Computed values

At the DFT (r2SCAN) level, Y2ScIn3N6 in C2 shows a lattice constant a of 5.822 angstrom, a b of 9.923 angstrom, a c-axis lattice parameter of 5.822 angstrom, a D_calc of 6.846 g cm⁻³, a mean nearest-neighbour distance of 2.316 angstrom and a cell angle beta (conventional cell) of 110.1 deg. At the DFT (PBEsol) level, CuPt-ordered InGaAs2 in R3m shows a lattice constant a of 4.160 angstrom, a c-axis lattice parameter of 20.44 angstrom, a D_calc of 5.438 g cm⁻³, a mean nearest-neighbour distance of 2.506 angstrom, a minimum first-shell distance around As of 2.459 angstrom and a d_max from As to its first coordination shell of 2.630 angstrom. According to DFT (r2SCAN), NbWO₄ in I4̄m2 ((001) biaxial strain, ε = +2.4%) has a lattice constant a of 4.082 angstrom, a c-axis lattice parameter of 8.469 angstrom, a D_calc of 8.020 g cm⁻³, a mean nearest-neighbour distance of 2.041 angstrom, a minimum first-shell distance around Nb of 2.041 angstrom and a d_max from Nb to its first coordination shell of 2.130 angstrom. When MgTe (P63mc) is measured, a = 4.54, c = 7.395 Å and the density is 3.86 g/cm³ (wurtzite, calculated (X-ray) density). At the DFT (PBEsol) level, wurtzite MgTe in P63mc shows a lattice constant a of 4.562 angstrom, a c-axis lattice parameter of 7.414 angstrom, a D_calc of 3.775 g cm⁻³, a mean nearest-neighbour distance of 2.788 angstrom, a minimum first-shell distance around Te of 2.788 angstrom and a d_max from Te to its first coordination shell of 2.794 angstrom. At the DFT (PBE) level, LuGa2AlO6 in Cm (-1.5% biaxial strain in the (001) plane) shows a lattice constant a of 12.53 angstrom, a b of 3.111 angstrom, a c-axis lattice parameter of 6.010 angstrom, a D_calc of 6.357 g cm⁻³, a mean nearest-neighbour distance of 1.865 angstrom and a minimum first-shell distance around O of 1.769 angstrom. At the DFT (r2SCAN) level, Au₃Ag₂Sn in C2/m ((001) biaxial strain, ε = -0.5%) shows a lattice constant a of 8.954 angstrom, a b of 4.923 angstrom, a c-axis lattice parameter of 5.783 angstrom, a D_calc of 13.90 g cm⁻³, a mean nearest-neighbour distance of 2.862 angstrom and a minimum first-shell distance around Ag of 2.858 angstrom. At the PBE+D3(BJ) level, MoW₃S₆Se₂ in Cm (under uniaxial strain of +1.6% in the [001] direction) shows a lattice constant a of 25.14 angstrom, a b of 3.173 angstrom, a c-axis lattice parameter of 5.601 angstrom, a D_calc of 7.609 g cm⁻³, a mean nearest-neighbour distance of 2.428 angstrom and a minimum first-shell distance around S of 2.401 angstrom. At the DFT (PBE) level, InGa₃Al₂P₆ in Pm (under uniaxial strain of +0.5% in the [010] direction) shows a lattice constant a of 5.558 angstrom, a b of 3.961 angstrom, a c-axis lattice parameter of 11.85 angstrom, a D_calc of 3.587 g cm⁻³, a mean nearest-neighbour distance of 2.397 angstrom and a minimum first-shell distance around In of 2.531 angstrom.